Simulation summary

| formula | symmetry | case | experiment | theory | calculated VBM–CBM gap [eV] |
|---|---|---|---|---|---|
| ordered InSb0.25P0.75 | P-43m, cubic | - | - | B3PW91 | 0.9 |
| IrLaSi3 | I4mm, tetragonal | - | band gap = 0 eV (a metal, no gap) | GGA-PBEsol | 0.0 |
| K2SBr3I3 | R3m | - | - | PBE0@PBE | 2.1 |
| Ta2WN3 | P-62m | - | - | GGA-PBEsol | 0.0 |
| spinel hafnium(IV) nitride | - | - | Hf3N4 (I-43d): band gap = 2.05 eV (soft X-ray absorption and emission spectroscopy) | PW91 | 0.8 |
| omega-titanium(10-10) surface | - | 18.5 Å film | bulk Ti (hexagonal): band gap = 0 eV (a metal, no gap) | GGA-PBE | 0.0 |
| Mo2WSi6(001) surface | Immm, orthorhombic | 9.6 Å film | - | GGA-PBE | 0.0 |
| ordered Sn0.5Ge0.5Se | P21/m, monoclinic | two-dimensional crystal, 1 layer | - | HSE06@PBE | 1.5 |
| ordered Hf0.5Zr0.5O2(010) surface | Cmmm, orthorhombic | 6.9 Å film | - | GGA-PBE | 3.7 |
| Cd2Mg2Te3Se | C2, monoclinic | - | - | HSE | 2.3 |
| ZrTiSi2O8 | P1 | - | - | HSE | 6.0 |
| MoW2Si6 | C222, orthorhombic | - | - | HSEsol | 0.3 |
| wurtzite MgSe | P63mc | (11-20) surface, 8.4 Å film | bulk MgSe (zincblende, F-43m): band gap = 4.0 eV | r²SCAN+D3(BJ) | 3.6 |
| AlBN2 | - | (11-20) film, about 7 Å thick, with Sb for the outermost N | - | HSE06@PBE | 1.8 |
| TiNbO4 | Cmmm | - | - | PBE+U | 0.0 |
| corundum-type indium sesquioxide | R-3c, rhombohedral | - | band gap = 3.0 eV (corundum type, approximate) | r²SCAN | 1.8 |
| WHfO4 | P21, monoclinic | - | - | GGA-PBEsol | 0.0 |
| ordered AlAs0.5Sb0.5(11-20) surface | R3m, rhombohedral | 10.6 Å film | - | PBE0@PBE | 1.7 |
| diamond cubic Si | Fd-3m | - | band gap = 1.12 eV (cubic, 298 K) | HSE | 1.3 |
| ZnSiCS | - | (11-20) surface slab, about 8 Å thick (on the ordered crystal's own axes), with O for the outermost S | - | HSE06@PBE | 1.4 |
| SnPtS4 | P2/m | sheet, 2 layers | - | r²SCAN+rVV10 | 1.4 |
| SnZnAsP | Cc, monoclinic | - | - | r²SCAN+D3(BJ) | 0.8 |
| HfTiSi2 | P21/m | (110) surface, 9.0 Å film | - | PW91 | 0.0 |
| quartz (silicon dioxide) | P3221, trigonal | - | band gap = 9.0 eV (quartz, approximate) | WC | 5.8 |
| monoclinic HfO2 | P21/c | - | band gap = 5.8 eV (monoclinic) | GGA-PBE | 4.0 |
| Zr2LaKO6 | I-42m, tetragonal | - | - | r²SCAN | 4.2 |
| NbTa2C3(110) surface | I4/mmm, tetragonal | 8.9 Å film | - | GGA-PBE | 0.0 |
| κ-AlFe3C | Pm-3m, cubic | - | - | GGA-PBE | 0.0 |
| Ge5Si(11-20) surface | P3m1, trigonal | 6.0 Å film, hydrogen-capped | - | HSE | 2.0 |
| Zn2SnSiO6 | R-3 | - | - | GGA-PBEsol | 2.3 |
| rock-salt TiN | Fm-3m | (110) surface, 5.9 Å film | bulk TiN (rock-salt (B1), Fm-3m): band gap = 0 eV (a metal, no gap) | GGA-PBEsol | 0.0 |
| ordered Ge0.375Si0.625 | Cm, monoclinic | - | - | r²SCAN | 0.3 |